{"compound": "MnFeCr4O8", "space_group": "Imm2", "method": "PBE+U", "a-axis length [Å]": 6.091, "cell parameter along the b axis [Å]": 6.106, "unit-cell parameter c [Å]": 8.442}
{"compound": "Zn₄CdAu₂Pt", "space_group": "R3̄m", "method": "MACE-MPA-0 (machine-learned potential)", "remark": "without LO-TO splitting", "highest-frequency Γ mode without LO–TO splitting [1/cm]": 159}
{"compound": "SiGe", "space_group": "P6₃/mmc", "method": "GFN1-xTB (tight binding)", "near-Fermi-level density of states (DOS, window half-width ≈ 0.2 eV) [states/eV per atom]": 0.488, "Fermi velocity averaged over the Fermi surface [10⁵ m/s]": 6.332, "ΔE (vs. Imm2 phase) [meV/atom]": 377.3}
{"compound": "BaH₂Cu₃V₂O₁₀", "space_group": "C2/m", "system": "-1% biaxial strain in the (010) plane", "measured": "BaH2Cu3V2O10 (C2/m): a = 10.273, b = 5.907, c = 7.721 Å (powder X-ray diffraction, on the paper's own axes); unstrained BaH2Cu3V2O10 (vesignieite): density 4.604 g/cm³ (single crystal, observed specific gravity)", "method": "PBEsol", "a-axis length [Å]": 10.08, "cell parameter along the b axis [Å]": 6.058, "unit-cell parameter c [Å]": 7.711, "mass density [g/cm³]": 4.772, "nearest-neighbor distance averaged over all atoms [Å]": 1.621, "shortest bond length from Cu to its first coordination sphere [Å]": 1.868}
{"compound": "Ir2PtRuSi4", "space_group": "Pm", "method": "PBEsol", "formation enthalpy [eV/atom]": -0.7}
{"compound": "B₄N₃P", "space_group": "P6̄m2", "method": "r²SCAN+D3(BJ)", "volume per atom [A^3/atom]": 11}
{"compound": "Ta₁₀Ge₃Si₃", "space_group": "Fmm2", "system": "+2% uniaxial strain along [001]", "method": "PET-OMat-S (machine-learned potential)", "strain energy per atom [meV/atom]": 6.152, "axial stress under uniaxial loading (tensile positive) [GPa]": 5.950}
{"compound": "GaP", "space_group": "R-3m", "measured": "GaP (F-43m): shear modulus 56.5 GPa, Young's modulus 140 GPa, Knoop hardness 9.5 GPa; GaP (zincblende, F-43m): Poisson's ratio 0.307", "method": "PBEsol", "isotropic shear modulus μ (Hill approximation) [GPa]": 52.82, "aggregate Young's modulus Y (VRH) [GPa]": 129.4, "ΔE (vs. Pa3̄ phase) [meV/atom]": -16.25, "VRH Poisson's ratio": 0.225, "H_V (empirical estimate) [GPa]": 7.976}
{"compound": "Al₃Sc₂YN₆", "space_group": "C2/m", "method": "PBEsol", "mass density [g/cm³]": 4.489, "a-axis length [Å]": 9.804, "cell parameter along the b axis [Å]": 4.408}
{"compound": "Ni₂Pd₂SiGe₃", "space_group": "Pm", "system": "+1.5% biaxial strain in the (001) plane", "method": "PBEsol", "near-Fermi-level density of states (DOS, window half-width ≈ 0.2 eV) [states/eV per atom]": 0.288, "strain energy per atom [meV/atom]": 4.054, "average in-plane stress (σ_xx + σ_yy)/2 (tensile > 0) [GPa]": 2.954}
{"compound": "NbWS4", "space_group": "P-3m1", "method": "PBE+D3(BJ)", "mass density [g/cm³]": 6.229, "nearest-neighbor distance averaged over all atoms [Å]": 2.434, "a-axis length [Å]": 3.224, "unit-cell parameter c [Å]": 23.98, "mean Nb-site bond distance (CN = 6) [Å]": 2.449}
{"compound": "cobalt disilicide (CoSi₂)", "space_group": "P6/mmm", "method": "WC", "remark": "doubtful: it includes the strain energy of another functional's geometry", "ΔE (vs. Cmce phase) [meV/atom]": 796.8}
{"compound": "GaIn₃P₄", "space_group": "P4̄3m", "system": "on the lattice of In3GaAs4", "method": "PBE", "remark": "doubtful", "frequency of the lowest Γ-point optical mode (negative values denote imaginary frequencies) [1/cm]": 73.21}
{"compound": "KNbSe3", "space_group": "R3m", "method": "PBE", "remark": "doubtful: the cell is unstable against strain in DFT", "c11 [GPa]": 60.90, "c12 [GPa]": 34.73, "c13 [GPa]": 22.23, "c33 [GPa]": 51.33, "c44 [GPa]": -12.37}
{"compound": "zinc-blende ZnS", "space_group": "F-43m", "system": "+2.4% biaxial strain in the (001) plane", "measured": "unstrained ZnS (sphalerite, F-43m): density 4.1 g/cm³", "method": "PBEsol", "mass density [g/cm³]": 4.134, "nearest-neighbor distance averaged over all atoms [Å]": 2.335, "shortest bond length from S to its first coordination sphere [Å]": 2.335, "maximum distance from S to its first-shell neighbors [Å]": 2.335, "out-of-plane strain ε_⊥ for the (001) orientation [%]": -2.980}
{"compound": "Li₄OS", "space_group": "P4̄3m", "method": "r2SCAN", "volume per atom [A^3/atom]": 17}